Within HSE06@PBE, Cd6SeTe5 [P3m1, trigonal] is found to have a theoretical energy gap of 1.16 eV.
A two-dimensional (2D) nanosheet of PbGeO2 was studied in HSE06 hybrid DFT, where its theoretical energy gap equals 3.25 eV.
In the lab, BaFBr (P4/nmm) shows a band gap of 8.3 eV (excitation spectrum threshold). Within HSE06 hybrid DFT, matlockite-type BaFBr is found to have a theoretical energy gap of 6.04 eV.
As measured, Sn3N4 (γ, spinel, Fd-3m) has a band gap of 1.55 eV. Within RPBE, Sn3N4 [P31c] is found to have a theoretical energy gap of 0.50 eV.
Within PBE+D3(BJ), BiSbTe2 [P3m1] (-2.4% biaxial strain in the (0001) plane) (remark: doubtful: the gap is so narrow that the bands may be crossed or inverted) is found to have a theoretical energy gap of 0.02 eV.
Within HSE06 hybrid DFT, ZnCdHfGeO6 [R3, rhombohedral] ((0001) in-plane biaxial strain of +2.25%, no out-of-plane cell relaxation) is found to have a theoretical energy gap of 3.65 eV.
Zr2Nb3N5 [R-3m, rhombohedral] (lattice fixed to that of Ti2Nb3N5) was studied in DFT (PBE), where its theoretical energy gap equals 0.00 eV.
In the lab, BaTiO3 (perovskite, P4mm) shows a band gap of 3.22 eV. Within HSE06 hybrid DFT, rhombohedral BaTiO3 [R3m] is found to have a theoretical energy gap of 3.66 eV.
Within HSE06 hybrid DFT, CePbAl2O6 [R32] is found to have a theoretical energy gap of 1.19 eV.
SrGaGeH [P3m1, trigonal] was studied in HSE06@PBE, where its theoretical energy gap equals 0.83 eV.
ScSnSe2I [I-4m2] (+3% uniaxial strain along [001], other dimensions held) was studied in r2SCAN meta-GGA, where its theoretical energy gap equals 0.95 eV.
ZrPb2O6 [C222, orthorhombic] was studied in HSE06@PBE, where its theoretical energy gap equals 3.01 eV.